When triclinic V3Se4 [P-1, triclinic] (+2.25% [100] uniaxial strain) is calculated with MACE-MPA-0 (machine-learned potential), the average volume per atom is 18.6 Å3/atom. In experiments on unstrained V3Se4 (C2/m), the volume is 18.24 Å³/atom (diffraction).
We ran PBEsol on rhombohedral TaNb6Co6 [R-3m, rhombohedral] (+0.75% (10-10) biaxial strain) and found that its average volume per atom is 13.9 Å3/atom.